DFT results

Within DFT (LDA), TiGeSi (space group #22) (remark: doubtful: it includes the strain energy of another functional's geometry) is found to have a formation energy of -0.6 eV/atom.
In the lab, CuGaO2 (R-3m) shows a volume of 11.32 Å³/atom (diffraction). 2H-CuGaO<sub>2</sub> was studied in WC, where its volume equals 11 Å³/atom.
Within DFT-r2SCAN, SiZrN<sub>2</sub> (space group #123) is found to have a volume of 11 Å³/atom.
Within WC, Si<sub>5</sub>C<sub>3</sub>Ge<sub>2</sub> (space group #156) is found to have a formation energy of 0.1 eV/atom.
Within PET-OMat-S+D3(BJ) (machine-learned potential), CdZn<sub>2</sub>O<sub>3</sub> (space group #156) is found to have a volume of 13 Å³/atom.
Within r2SCAN+rVV10, HCrO<sub>2</sub> (space group #63) is found to have a largest spin moment on one atom of 2.902 μB.
Cs<sub>2</sub>Cu<sub>2</sub>TiSe<sub>4</sub> (space group #132) (at 0.5 GPa) was studied in DFT-PBE (remark: doubtful), where its hole mass (harmonic mean over directions) equals 1.191 m_e.
In<sub>4</sub>Se<sub>3</sub>S (space group #156) was studied in PBE+D3(BJ), where its bulk modulus equals 28 GPa.
Within optB88-vdW, TaMoS4 (space group P-6m2) (remark: doubtful: it includes the strain energy of another functional's geometry) is found to have a formation energy of -1.2 eV/atom.
Within r2SCAN+D3(BJ), LiSe<sub>2</sub>NbO<sub>7</sub> (space group #63) is found to have a density of 4.240 g/cm³, a mean distance to the nearest neighbour of 1.797 Å, a lattice constant a of 10.86 Å, a lattice constant b of 7.405 Å, a lattice constant c of 7.206 Å and a mean distance from the Li site to its 4 nearest neighbours of 2.268 Å.
Within DFT-PBE, CoNi<sub>2</sub>Cu (space group #10) (-2.4% biaxial strain parallel to (010)) is found to have a density of states within about 0.2 eV of the Fermi level of 1.274 states/eV per atom, a mean Fermi velocity of 2.372 10⁵ m/s, a spin polarisation near the Fermi level of -72.06 % and a largest spin moment on one atom of 1.600 μB.
HfNb<sub>3</sub>N<sub>4</sub> (space group #8) was studied in DFT-r2SCAN, where its computed band gap equals 0.0 eV.
Within DFT-PBE, MgSn<sub>5</sub>O<sub>6</sub> (space group #8) (at 3 GPa) is found to have a computed band gap of 0.4 eV.
KLaO2 (space group R-3m) (+3.6% biaxial strain in the (10-10) plane, other dimensions held) was studied in DFT-PBEsol (remark: doubtful), where its hole mass (harmonic mean over directions) equals 1.830 m_e.
Experimentally, TaN (hexagonal) has a Young's modulus of 590 GPa. theta-TaN was studied in DFT-PBE, where its density of states within about 0.2 eV of the Fermi level equals 0.034 states/eV per atom, its shear modulus (Hill average) equals 240.2 GPa, its Young's modulus (Hill average) equals 582.8 GPa, its elastic constant C11 equals 634.1 GPa, its elastic constant C12 equals 201.7 GPa and its elastic constant C13 equals 143.0 GPa.
Within HSE06@PBE, zinc-blende SnC (space group F-43m) is found to have a computed smallest direct gap of 1.466 eV.